YPd3Al2 [P63/mmc, no. 194], neutral Pd vacancy (4-fold site), relative to the pure elements, supercell of 36 atoms
functional: r2SCAN
formation energy E_f: 2.17 eV

Y4Ni2SnGe4 [P-1, no. 2]
functional: HSE06
N(E) within ~0.4 eV of E_F: 0.302 states/eV per atom

Rh3Cu7 (100) [C2/m, no. 12], t_film = 12.9 Å
functional: r2SCAN
surface energy: 2.25 J m-2

cesium borohydride (CsBH4) [F-43m, no. 216], (001) surface, t_film = 14.4 Å
functional: HISS
remark: doubtful: it includes the strain energy of another functional's geometry
surface energy: 0.09 J m-2

GeSi8C [Imm2, no. 44], neutral Ge self-interstitial, relative to the pure elements, supercell of 50 atoms
functional: SOGGA
remark: doubtful: it includes the strain energy of another functional's geometry
formation energy E_f: -1.34 eV

Y2OS2 [P21/c, no. 14]
functional: r2SCAN+rVV10
volume: 19.1 A^3/atom
experiment: volume = 19.20 Å³/atom (293 K, diffraction)

Cu8In6Sn6BiSb3 [Pm, no. 6]
functional: MACE-MPA-0 (machine-learned potential)
heat of formation: 0.03 eV/atom

CoAgAl3 [P3m1, no. 156]
functional: PBEsol
unit cell dimension a: 4.139 Å
lattice constant c: 5.094 Å